Computed values

MoReS2Se2 in P-6m2, +1.5% biaxial strain in the (0001) plane, other dimensions held by r²SCAN+D3(BJ) → average nearest-neighbour interatomic distance 2.468 Å, shortest S–neighbor distance in the first coordination shell 2.420 Å, first-shell S bond distance (max.) 2.420 Å
cubic InMgMn6C2 in Fm-3m, spins ferromagnetic by PBEsol → electronic density of states near the Fermi level (within about 0.2 eV) 0.967 states/eV per atom, spin polarisation of the electronic states near the Fermi level -40.79 %, largest single-site spin moment (m_max) 1.618 μB
AgCuIn in I4mm, +1% uniaxial strain along [001] by r2SCAN → lattice parameter along the a axis 3.264 Å, c-axis length 9.506 Å, density 9.387 g/cm³, average nearest-neighbour interatomic distance 2.729 Å, shortest In–neighbor distance in the first coordination shell 2.771 Å, first-shell In bond distance (max.) 3.264 Å
orthorhombic CoPdLa2Si4 in Amm2, at 16 GPa by PBEsol → theoretical Eg 0.00 eV
GeSnO4 in Cmmm by PBE0 → theoretical minimum direct band gap 2.796 eV
CsMnVF6 in Imma by r2SCAN → largest single-site spin moment (m_max) 4.600 μB
cubic In4As3P in P-43m, +0.75% uniaxial strain along [001] by CHGNet 0.3.0 (machine-learned potential) → V/N 28.8 Å³/atom
orthorhombic GaIn3P3As in Imm2, Imm2 order with 50% unlike pairs by PBE → relative energy E_rel (reference: Pm ordering) -6.164 meV per atom
orthorhombic GeSiSb2Cl2 in Pmm2 by r²SCAN+D3(BJ) → V/N 29.5 Å³/atom
rhombohedral RhZnP2 in R3m by PBEsol → formation enthalpy -0.13 eV per atom
rhombohedral NbSiC2 in R3m by LDA → basal-plane resistivity scaling figure of merit (ρ0λ) 14.50 10⁻¹⁶ Ω m², out-of-plane (c-axis) ρλ product 12.19 10⁻¹⁶ Ω m²
MnP-type iron arsenide by PBE → largest single-site spin moment (m_max) 0.876 μB [experiment: ordered moment = 0.5 μB (MnP type, for Fe, double-helical spin order)]
cubic perovskite CsCaCl3 in Pm-3m by r²SCAN+rVV10 → lowest zone-center optical phonon frequency (negative if imaginary) 54.73 cm-1
anatase-type zirconium oxide by HSE06@PBE → theoretical minimum direct band gap 6.100 eV [experiment: ZrO2 (monoclinic, P21/c): smallest direct gap = 5.3 eV (electron energy loss spectroscopy)]
ThSi2 in Fm-3m by LDA (VWN) (remark: doubtful: it includes the strain energy of another functional's geometry) → energy relative to the I41/amd phase 879.3 meV per atom
trigonal WTiN2 in P3m1 by PET-OMat-S (machine-learned potential) → formation enthalpy -0.76 eV per atom
hexagonal Mg2HgS3 in P6_3mc by MACE-MPA-0 (machine-learned potential) → V/N 24.5 Å³/atom
orthorhombic Bi2Al2Cd in Cmmm by r2SCAN → lattice parameter along the a axis 3.333 Å, b 25.76 Å, c-axis length 3.131 Å, density 7.221 g/cm³, average nearest-neighbour interatomic distance 2.859 Å
rhombohedral GaIn3O6 in R3 by HSE06@PBE → theoretical Eg 2.62 eV
tetragonal NbRuSr2O6 in I4/m, +1.5% biaxial strain in the (001) plane, other dimensions held by PBEsol → electronic density of states near the Fermi level (within about 0.2 eV) 0.337 states/eV per atom, spin polarisation of the electronic states near the Fermi level -71.65 %, largest single-site spin moment (m_max) 0.752 μB, E(ε) − E(0) 6.320 meV per atom, ⟨σ∥⟩ (tension positive) 5.824 GPa
Hf4CrN5 in I4/m by SevenNet-l3i5 (machine-learned potential) (remark: without LO-TO splitting) → highest phonon wavenumber at q = 0 (without LO–TO splitting) 456 cm-1
trigonal Li4ClI3 in P3m1 by MACE-MPA-0+D3(BJ) (machine-learned potential) → elastic constant C44 5.39 GPa, Hill-averaged Poisson ratio 0.327
monoclinic tantalum(V) oxide in Cm, +3% uniaxial strain along [001] by PBEsol → mh* (harmonic average over directions) 2.323 m_0
SnO2 in P3221 by PBE → V/N 18.0 Å³/atom [experiment: SnO2 (P42/mnm): volume = 11.92 Å³/atom (diffraction)]